Cd3HgZn2S6 (Cm, monoclinic) / RPBE / theoretical direct gap Eg,dir: 1.115 eV
Al2PAs (Cm) / GFN1-xTB (tight binding) / elastic-constant Debye temperature TD: 394.3 K
CaTiO3 (P4mm, tetragonal), at the lattice parameters of PbTiO3 / GW (G0W0@PBE) / theoretical energy band gap: 4.02 eV; vs experiment: unstrained CaTiO3 (orthorhombic, Pnma): band gap 3.6 eV
δ-TiH2 / PBEsol / average volume per atom: 7.0 Å^3/atom; vs experiment: volume 7.42 Å³/atom (diffraction)
Ti2Nb2MoN5 (Cm) / PBEsol / smallest first-neighbour distance of titanium: 2.052 Å / longest Ti–X distance (X = first-shell neighbor): 2.165 Å
cubic perovskite BaTiO3 / PBEsol / average volume per atom: 12.6 Å^3/atom; vs experiment: volume 12.86 Å³/atom (diffraction)
TaSbO5 (Pmma, orthorhombic) / MACE-MPA-0 (machine-learned potential) / formation energy: -2.21 eV atom⁻¹
Ti2Ag (I4/mmm, tetragonal), +1% (001) biaxial strain / PET-OMat-S (machine-learned potential) / average volume per atom: 17.4 Å^3/atom